First-principles data

Formula  Space group  Case  lab value  Method  Theoretical smallest direct gap [eV]
CuInSSe  I2₁2₁2₁  -1.5% uniaxial strain along [001]  unstrained CuInSSe (alloy, I-42d): band gap 1.2 eV  r²SCAN+SOC  0.177
ordered Mg₀.₄Zn₀.₆Se₀.₈Te₀.₂  Imm2  -  -  TPSSh  2.165
MgCd4S3Te2  I-4m2  -  -  rSCAN  1.314
MgZn₂SSe₂  Cm  -  -  HSE06  2.954
Cu₂HgSiSeS₂Te  Cm  -1% uniaxial strain along [100]  -  WC  0.297
K4IClBr2  I-4  -  -  evGW0@r²SCAN  7.189
defect chalcopyrite zinc gallium sulfide  -  -  -  HSE06  3.589
CaIn₂SnO₆  R3  at 6 GPa  -  HSE06  3.700